formula; space group; system; theory; remark; result; experiment
Cs3SeS4; P-1, No. 2; -; r2SCAN+rVV10; -; formation energy -0.87 eV per atom; -
PbCdGeS4; I-4, No. 82; -; DFT-r2SCAN; -; volume 24.4 Å³ per atom; -
La4W6O23Te; P1; -; DFT-HSE06; -; formation energy -2.56 eV per atom; -
Li3Ti8N12; Cmmm, No. 65; -; DFT-r2SCAN; -; volume 9.7 Å³ per atom; -
AgIrO3; Pn-3, No. 201; -; DFT-r2SCAN; -; bulk modulus 85 GPa; -
Zr2W7Cu3; P4/mmm, No. 123; -; DFT-r2SCAN; -; bulk modulus 212 GPa; -
ThPt12; I4/mmm, No. 139; -; DFT-r2SCAN; -; magnetic moment 0.00 μB per atom; -
BaUP2; R-3m; -; DFT-r2SCAN; -; computed band gap 0.00 eV; -
Tl3LuIn2Se6 (10-1); C2/m, No. 12; -; r2SCAN+rVV10; -; surface energy 0.40 J/m²; -
MgHfS2 (0001); P63/mmc, No. 194; -; DFT-r2SCAN; -; work function 3.75 eV; -
Ta4FeRu2; I4/mmm; -; DFT-r2SCAN; the magnetic order is undecided; magnetic moment 0.16 μB per atom; -
Ti3Sn9O16; C222; -; r2SCAN+U; -; "mean surface energy of the equilibrium shape 0.38 J/m²; share of the equilibrium shape on its main form of face 31 %; flatness of the equilibrium shape 1.12; elongation of the equilibrium shape 2.91; sphericity of the equilibrium shape 0.80; formation energy of a 5 nm particle -2.025 eV per atom"; -
W4B7N7S8; P-6, No. 174; -; DFT-HSE06; -; "computed least direct gap 1.89 eV; computed band gap with spin-orbit coupling 1.45 eV"; -
Cs2Ca2BiSb; P21/m, No. 11; -; the study of doping limits (r2SCAN+rVV10, against HSE06's band edges); -; "n-type doping limit below the conduction-band bottom -0.27 eV; p-type doping limit above the valence-band top -0.14 eV"; -
Ba2CaO2F2; I4/mmm, No. 139; -; DFT-r2SCAN; -; formation energy -3.35 eV per atom; -
AsTeS2; P1, No. 1; H_i center; the study of a defect (r2SCAN+rVV10, against HSE06's band edges); -; defect's formation energy in mid-gap, under the growth that favours it 1.24 eV; -
Ba5Sc2NbO9Br2; P4mm, No. 99; -; DFT-r2SCAN; -; "shear modulus 39 GPa; Young's modulus 97 GPa"; -
Li2Ni31O32; Cmmm, No. 65; -; r2SCAN+U; -; "density 6.59 g/cm³; energy above competing phases 27 meV/atom"; -
Pd5Al4Sn2; P-3m1, No. 164; -; DFT-r2SCAN; -; volume 16.4 Å³ per atom; -
Au5Zn; C2/m, No. 12; -; DFT-r2SCAN; -; "density 17.14 g/cm³; energy above competing phases 18 meV/atom; cohesive energy 3.18 eV/atom; states at Fermi level 0.26 per eV per atom"; -
PdTeSe; P3m1, No. 156; -; r2SCAN+rVV10; -; formation energy -0.34 eV per atom; -
TiNi; Imma, No. 74; -; DFT-r2SCAN; -; volume 13.7 Å³ per atom; TiNi (P21/m): volume 13.64 Å³/atom (diffraction)
ZrAu (001); P4/mmm, No. 123; -; DFT-r2SCAN; -; work function 4.43 eV; -
RhBi2; P31m, No. 157; -; DFT-r2SCAN; -; "shear modulus 20 GPa; Young's modulus 51 GPa"; -
Hg2CdZnS4; P2; -; HSEsol; -; computed band gap 1.06 eV; -
ReGeSb (001); P4/nmm, No. 129; -; DFT-PBEsol; -; work function 4.37 eV; -
Ra2PoO4; I4/mmm, No. 139; -; DFT-r2SCAN; -; volume 19.7 Å³ per atom; -
PtMoN2; P-6m2, No. 187; -; DFT-r2SCAN; the magnetic order is undecided; "largest atomic moment 0.15 μB; magnetisation 0.10 T; size of the spin polarisation at Fermi level 27 %; lead of parallel spins over the best other order 4 meV per magnetic atom"; -
Zr3Ta2Sn3; P63/mcm, No. 193; -; DFT-r2SCAN; -; magnetic moment 0.00 μB per atom; -
ordered Ba0.75Sr0.25TiO3; I4mm, No. 107; V_O^0 center; DFT-r2SCAN; -; change of the net moment by a vacancy 0.00 μB; -
Mg2Pd6Be; Fm-3m, No. 225; -; DFT-r2SCAN; -; formation energy -0.50 eV per atom; -
Mg3VS4; R-3m, No. 166; -; DFT-HSE06; -; computed band gap 3.10 eV; -